Crystal  Symmetry  Case  measured  Theory  Volume [Å3/atom]
RbLi2BiBr3Cl3  P1  -0.5% biaxial strain in the (100) plane  -  r²SCAN  32
In2AlN2Sb  P3m1  -  -  PET-OMat-S (machine-learned potential)  19
GeGa2O4  Ama2  +2% biaxial strain in the (010) plane  -  MACE-MPA-0 (machine-learned potential)  16
TeSe2  C2/m  -  -  PET-MAD-S 1.6+D3(BJ) (machine-learned potential)  28
Ba-Co-Ga compound Ba2CoGa  R3m  +1% uniaxial strain along [11-20]  -  LDA  32
zincblende copper(I) iodide  -  -  volume 27.74 Å³/atom (diffraction)  N12  27
Si2CGe  P-4m2  at 5 GPa  -  r²SCAN  15
BeZnSi2Bi4  I-4  -  -  PET-MAD-S 1.6 (machine-learned potential)  29
A15 V3Sn  Pm-3n  -0.5% biaxial strain in the (001) plane  unstrained V3Sn (Pm-3n): volume 15.44 Å³/atom (diffraction)  GGA-PBEsol  15
Ti-Cu compound Ti3Cu4  I4/mmm  +2% biaxial strain in the (001) plane  unstrained Ti3Cu4 (I4/mmm): volume 13.86 Å³/atom (diffraction)  GGA-PBEsol  14
SrAg4P2  R-3m  -  -  GGA-PBEsol  19
Zn4STe3  Pmm2  -  -  MS0  26
GaAl2PAs2  I-4m2  -2% uniaxial strain along [001]  -  GFN1-xTB (tight binding)  22
Pb2Hg2Se3Te  R3m  -  -  PET-OMAD-S (machine-learned potential)  35
MgBiO3 (magnesium bismuth oxide)  R-3  +1% biaxial strain in the (10-10) plane  -  GGA-PBEsol  14
rubidium tetrabromozincate  I4/mmm  -  Rb2ZnBr4 (Pna21): volume 35.64 Å³/atom (diffraction)  HSE06  34